- InGaP2 [P3m1], +1.5% biaxial strain in the (0001) plane, other dimensions held: DFT (r2SCAN) CBM effective mass 0.11 m0; vs measured: InGaP2 (alloy, F-43m): electron mass 0.092 m_e (film, optically detected cyclotron resonance)